DFT results

MS2 gives lithium metaarsenite (R-3m, rhombohedral) (remark: doubtful: it includes the strain energy of another functional's geometry) a ΔHf of -1.29 eV/atom.
AM05 predicts that CGeSnTi (P3m1, trigonal) has a cell volume per atom of 18.3 Å³/atom.
HSE03 gives Mg2Pb3Se5 (I4/mmm, tetragonal) (uniaxial [100] strain of +1.6%) a calculated bandgap energy of 0.89 eV.
LDA gives AgHf2 (Cmmm, orthorhombic) a N(E) within ~0.4 eV of EF of 1.169 states/eV per atom.
r²SCAN gives ClKO3 (Pnma, orthorhombic) (+2.25% shear deformation between [001] and [100]) (remark: doubtful) a hole conductivity effective mass (directional harmonic mean) of 9.089 mₑ.
PBEsol gives PtZr3 (P63/mmc, hexagonal) a ΔHf of -0.42 eV/atom.
SevenNet-l3i5 (machine-learned potential) gives BiGaO4 (P3121, trigonal) an arithmetic mean of the Voigt and Reuss shear moduli of 4.45 GPa, a VRH Young's modulus of 12.23 GPa, an elastic stiffness c11 of 18.96 GPa, an elastic stiffness c12 of 14.62 GPa, an elastic stiffness c13 of 10.42 GPa and an elastic stiffness c33 of 42.21 GPa.
PBEsol predicts that Ga2PAs (Pmn21) (-2% biaxial strain in the (001) plane) (remark: without LO-TO splitting) has a highest Γ-point phonon frequency of 376 cm-1.
PBEsol predicts that HfN3NbTa (P21/m, monoclinic) has a ΔHf of -1.47 eV/atom.
PBEsol predicts that Si4TaTi (Amm2, orthorhombic) (uniaxial [010] strain of +0.5%) has a N(E) within ~0.2 eV of EF of 0.435 states/eV per atom, an elastic strain energy of 0.205 meV/atom and a uniaxial stress (tension positive) of 0.990 GPa.
Experiment gives Se (P21/c) a volume of 30.13 Å³/atom (diffraction). PBE+D3(BJ) gives selenium (Pmma, orthorhombic) a cell volume per atom of 22.3 Å³/atom.
MACE-MPA-0 (machine-learned potential) gives MgO3Zn2 (Cm, monoclinic) (Cm configuration, 44% heteroatomic pairs) a ΔHf of -1.97 eV/atom.
PBE predicts that IrNiO6Sr2 (I4/m, tetragonal) (at a pressure of 4 GPa) has an a-axis length of 5.499 Å, a c-axis length of 7.979 Å, a calculated density of 7.188 g/cm^3, an average distance from each atom to its closest neighbor of 2.077 Å, a minimum distance from Ni to its nearest neighbors of 2.002 Å and a longest Ni bond length in the first coordination shell of 2.031 Å.
LDA gives ordered W0.25Mo0.75N (P-3m1, trigonal) (uniaxially strained by +2% along [1-100], zero transverse strain) an average distance from each atom to its closest neighbor of 2.155 Å, a minimum distance from N to its nearest neighbors of 2.151 Å and a longest N bond length in the first coordination shell of 2.180 Å.
Experimentally, Sr2MgWO6 (I4/m) has an optical gap of 3.6 eV (onset of absorption, approximate). HSE06@PBE gives strontium magnesium tungstate (I4/m, tetragonal) a calculated direct gap Eg,dir of 4.864 eV.
HSE06 predicts that PbZrO3 (Pnma) has a calculated direct gap Eg,dir of 3.747 eV.
LDA gives C4MoTa3 (Pm-3m, cubic) (remark: doubtful: it includes the strain energy of another functional's geometry) a ΔHf of -0.47 eV/atom.
vdW-DF-cx gives MgMo2Nb (P2/m, monoclinic) a N(E) within ~0.2 eV of EF of 0.735 states/eV per atom and an average Fermi velocity of 4.029 10⁵ m/s.
r²SCAN predicts that N3W4 (I4/mmm, tetragonal) (at a pressure of 4 GPa) has an a-axis length of 4.232 Å, a c-axis length of 8.627 Å, a calculated density of 16.71 g/cm^3 and an average distance from each atom to its closest neighbor of 2.125 Å.
As measured, unstrained Al5Co2 (P63/mmc) has a volume of 13.67 Å³/atom (diffraction). PET-OMAD-S (machine-learned potential) predicts that Al5Co2 (P63/mmc, hexagonal) (-3% (0001) biaxial strain) has a cell volume per atom of 12.9 Å³/atom.
HSE06@PBE predicts that Zn2SnGeO6 (R3) (+1.5% biaxial strain in the (0001) plane) has a calculated direct gap Eg,dir of 2.761 eV.
r²SCAN gives Ag2Al9Cu (P4/mmm, tetragonal) (+1.6% (001) biaxial strain) an a-axis length of 4.049 Å, a c-axis length of 11.80 Å, a calculated density of 4.481 g/cm^3, an average distance from each atom to its closest neighbor of 2.803 Å, a minimum distance from Ag to its nearest neighbors of 2.862 Å and a longest Ag bond length in the first coordination shell of 2.863 Å.
r²SCAN predicts that Co6MnPt (P4/mmm, tetragonal) (+0.75% (100) biaxial strain) has a magnetic moment of 1.85 μB per atom.
LDA predicts that In2NP (P-4m2) has a B0 of 98 GPa.